DFT-PBE predicts that Sr$_{2}$Ag$_{2}$AsBi (P$\bar{6}$m2, No. 187) has a volume of 28 Å³/atom.
RPBE gives MgCd$_{2}$SeTe$_{2}$ (Cm, No. 8) a volume of 34 Å³/atom.
DFT-PBEsol gives Cd3HgS4 (P3m1) a volume of 25 Å³/atom.
PET-MAD-S 1.6 (machine-learned potential) gives Ta$_{4}$InTe$_{4}$Se$_{4}$ (F$\bar{4}$3m, No. 216) a volume of 27 Å³/atom.
DFT (LDA) predicts that chalcopyrite CuInSe$_{2}$ has a volume of 23 Å³/atom. In experiments on CuInSe2 (I-42d), the volume is 24.24 Å³/atom (diffraction).
PET-OMat-S (machine-learned potential) gives ZrTi$_{2}$Cr$_{2}$N$_{5}$ (R3m, No. 160) (+3% strain applied along the [0001] axis) a volume of 10 Å³/atom.
DFT-PBE gives alpha-CdSO4 (+3% biaxial strain in the (001) plane) a volume of 14 Å³/atom. Measurements on unstrained CdSO4 (Pmn21) find a volume of 12.12 Å³/atom (diffraction).
DFT (LDA) predicts that hexagonal BN (biaxially strained by -1.2% in the (0001) plane) has a volume of 8 Å³/atom. In experiments on unstrained BN (P63/mmc), the volume is 9.04 Å³/atom (diffraction).
PBE+U gives KV$_{4}$Co$_{3}$O$_{12}$ (R$\bar{3}$, No. 148) a volume of 10 Å³/atom.
PET-OMat-S (machine-learned potential) gives TaMo$_{2}$ (Fmmm, No. 69) a volume of 17 Å³/atom.
DFT (LDA) gives ordered Mg$_{0.5}$Zn$_{0.5}$Au$_{3}$ (P4/mmm, No. 123) a volume of 16 Å³/atom.
PET-OMAD-S (machine-learned potential) gives LaY3N4 (Cmmm) (-2% biaxial strain in the (001) plane) a volume of 15 Å³/atom.
DFT-PBE gives HfGeO$_{4}$ (P$\bar{4}$2$_{1}$m, No. 113) a volume of 11 Å³/atom. In the lab, HfGeO4 (I41/a) shows a volume of 10.34 Å³/atom (diffraction).
DFT-PBEsol predicts that L10 NiFe (P4/mmm) has a volume of 11 Å³/atom. When it is measured, the volume is 11.49 Å³/atom (diffraction).
GFN1-xTB (tight binding) predicts that ordered Sn$_{0.25}$Ge$_{0.75}$ (P$\bar{3}$m1, No. 164) (biaxially strained by +4.5% in the (0001) plane) has a volume of 28 Å³/atom.
BLYP gives HfZrO4 (P21/c) a volume of 13 Å³/atom.
DFT-PBEsol predicts that YAP (YAlO$_{3}$) has a volume of 10 Å³/atom. Measurements on YAlO3 (P63/mmc) find a volume of 12.34 Å³/atom (diffraction).
DFT-PBE predicts that LiFePO$_{4}$ (I$\bar{4}$, No. 82) ((110)-layered antiferromagnetic order) has a volume of 12 Å³/atom. In the lab, LiFePO4 (Pnma) shows a volume of 10.41 Å³/atom (293 K, diffraction).
PET-OMat-S (machine-learned potential) gives Cs$_{2}$CdSe$_{2}$O$_{6}$ (R$\bar{3}$m, No. 166) (biaxially strained by +1.5% in the (10$\bar{1}$0) plane) a volume of 20 Å³/atom. In experiments on unstrained Cs2CdSe2O6 (R-3m), the volume is 18.52 Å³/atom (298 K, diffraction).
DFT-PBE gives NbMo$_{3}$ (Pm$\bar{3}$m, No. 221) a volume of 17 Å³/atom.
GFN1-xTB (tight binding) gives TiO$_{2}$ (Fd$\bar{3}$m, No. 227) a volume of 21 Å³/atom. Experimentally, TiO2 (P42/mnm) has a volume of 10.40 Å³/atom (diffraction).
DFT (r2SCAN) gives Cu3Ga3Sn2 (P4mm) a volume of 17 Å³/atom.
DFT-PBEsol predicts that L12 CuNi$_{3}$ (at p = 2 GPa) has a volume of 10 Å³/atom.
PET-OMat-S (machine-learned potential) gives PbGe4Se5 (I4/mmm) a volume of 25 Å³/atom.
DFT (LDA) predicts that InB$_{2}$N$_{2}$P (P3m1, No. 156) has a volume of 11 Å³/atom.
DFT (r2SCAN) gives LiPb (Amm2, No. 38) a volume of 24 Å³/atom. Measurements on LiPb (R-3m) find a volume of 22.21 Å³/atom (diffraction).
DFT-PBE gives TaO$_{2}$ (I4$_{1}$/a, No. 88) a volume of 12 Å³/atom.
DFT-PBE gives Ni$_{2}$B (I4/mcm, No. 140) (biaxially strained by -1% in the (110) plane) a volume of 9 Å³/atom. As measured, unstrained Ni2B (I4/mcm) has a volume of 8.82 Å³/atom (diffraction).
DFT (LDA) gives TlBiS2 (R-3m) (-2.4% uniaxial strain along [11-20]) a volume of 25 Å³/atom. As measured, unstrained TlBiS2 (R-3m) has a volume of 26.59 Å³/atom (295 K, diffraction).
MACE-MPA-0 (machine-learned potential) predicts that Pb2HfSnO6 (P4/mmm) has a volume of 14 Å³/atom.
DFT-PBEsol gives Cs$_{2}$GeF$_{6}$ (Fm$\bar{3}$m, No. 225) a volume of 20 Å³/atom. Experiment gives Cs2GeF6 (Fm-3m) a volume of 20.18 Å³/atom (diffraction).
r²SCAN+D3(BJ) predicts that SiI$_{4}$ (P$\bar{4}$3m, No. 215) (remark: doubtful) has a volume of 45 Å³/atom. In experiments on SiI4 (Pa-3), the volume is 42.98 Å³/atom (diffraction).